Computed values

formula  space group  system  method  net moment [μB/atom]  experiment
FeCu  P4/mmm  -  vdW-DF-cx  1.29  FeCu (alloy, Fm-3m): saturation moment per atom = 1.162 μB (0 K, saturation magnetization)
CoNiB  Fmmm  -  PBEsol  0.18  -
α-MoCl3  C2/m  sheet, 1 layer  rev-vdW-DF2  0.25  -
Ni2FePt  P4/mmm  -  r2SCAN  1.32  -